First-principles data

formula; space group; system; theory; remark; result; expt.
Al2NP; P-4m2; -; r2SCAN meta-GGA; -; E_form -0.87 eV per atom; -
CoFeMnPt; Amm2; -; GGA-PBE; -; "density 11.31 g/cc; mean NN distance 2.532 Å; lattice parameter a 4.215 Å; length of lattice vector b 5.959 Å; c lattice constant 8.525 Å; ⟨dNN⟩ (Pt site, 14-fold coordination) 2.776 Å"; -
GeNa2S3; Cmc21; on the lattice of Ag2GeS3; DFT-LDA; doubtful; reciprocal of the direction-averaged inverse hole effective mass 1.735 m_e; -
LaNiO3; Pm-3m; -; rSCAN; -; theoretical bandgap 0.00 eV; LaNiO3 (R-3c): band gap 0 eV (a metal, no gap)
GdB6; Pm-3m; -; MACE-MPA-0 (machine-learned potential); -; bulk modulus 171 GPa; bulk modulus 190 GPa (single crystal, 298 K, X-ray compression)
Hf2YZr; Pmm2; +3.6% uniaxial strain along [001]; GGA-PBEsol; -; "lattice parameter a 3.224 Å; length of lattice vector b 5.082 Å; c lattice constant 5.870 Å; density 9.275 g/cc; mean NN distance 3.141 Å; shortest center-to-vertex distance in the Hf coordination polyhedron 3.098 Å"; -
CsNiCl3; P63/mmc; +1.2% uniaxial strain along [0001]; r²SCANh; -; largest atomic spin magnetic moment 1.638 Bohr magnetons; unstrained CsNiCl3 (P63/mmc): ordered moment 1.04 μB (for Ni, neutron scattering)
C4Ge4Si5Sn3; P3m1; at 5 GPa; optB88-vdW; -; density of states within about 0.4 eV of the Fermi energy 0.150 states/eV per atom; -
CdSnP2; R3m; -; PET-MAD-S 1.6 (machine-learned potential); -; atomic volume 25.8 Å³ per atom; -
Fe4Ni7Pt5; P-4m2; -; EAM (force field); -; bulk modulus 192 GPa; -
hexagonal La2O3; P-3m1; -; r2SCAN meta-GGA; -; "min. optical phonon freq. at Γ (imag. as negative) 102.2 cm^-1; relative permittivity εr (electronic contribution, averaged over directions) 4.450; directionally averaged long-wavelength refractive index 2.110; Δn (ne − no) -0.028"; electronic permittivity 4 (refractive index squared), refractive index 2.03 (at 589 nm)
1T-HfSe2; P-3m1; -3% biaxial strain in the (0001) plane; rev-vdW-DF2; -; "energy difference ΔE with respect to the unstrained lattice 21.47 meV per atom; average in-plane stress (σxx + σyy)/2 (tensile > 0) -4.768 GPa"; -